First-principles data

compound  space group  system  method  result  experiment
monoclinic InTaO4  -  -  HSE06 hybrid DFT  K0 192 GPa  bulk modulus 179 GPa (wolframite)
BaV2O6·H2O  P2_12_12_1  -  r2SCAN+D4  isotropic shear modulus 18.1 GPa; isotropic modulus of elasticity E 46.2 GPa; polycrystalline Poisson's ratio ν 0.278; c11 62.3 GPa; c12 31.6 GPa; c13 25.1 GPa  -
Ni2ZrSn  Fm-3m  -  r2SCANh  cell parameter a 6.248 Å  a = 6.266 Å (diffraction)
Tl3AsS4  Pnma  after r2SCAN+rVV10 structural relaxation  DD-RSH-CAM with spin-orbit coupling  calculated bandgap energy 2.36 eV  band gap 1.8 eV
alpha-Mn2O3  Pbca  -  SCAN  Mn spin moment 3.25 μ_B  ordered moment 3.5 μB (for Mn, 2 K, neutron powder diffraction)
foordite SnNb2O6  -  using the r²SCAN-relaxed structure  QSGW  calculated direct gap Eg^dir 3.66 eV  -
Pb2O3  P2_1/c  using the r²SCAN-relaxed structure  G0W0 from r2SCAN  calculated direct gap Eg^dir 2.32 eV  -
Tl3PS4  Pnma  after r2SCAN+rVV10 structural relaxation  r2SCAN+rVV10 with independent particles and HSE06's gap, where absorption reaches 1 per μm  calculated Eg^opt 2.99 eV  band gap 2.2 eV (from P K emission and absorption edges, error 0.3 eV, X-ray emission and absorption)
pyrite-type OsS2  Pa-3  -  vdW-DF3-opt2  V/N 15.0 A^3/atom  volume 14.79 Å³/atom (diffraction)
Ni2HfGa  Fm-3m  -  HSEsol  V/N 13.4 A^3/atom  volume 13.81 Å³/atom (diffraction)
A15 Nb3Pb  -  -  BLYP  V/N 20.2 A^3/atom  volume 18.30 Å³/atom (diffraction)
Ba2GaSe4  P21/c  -  BEEF-vdW  V/N 32.3 A^3/atom  -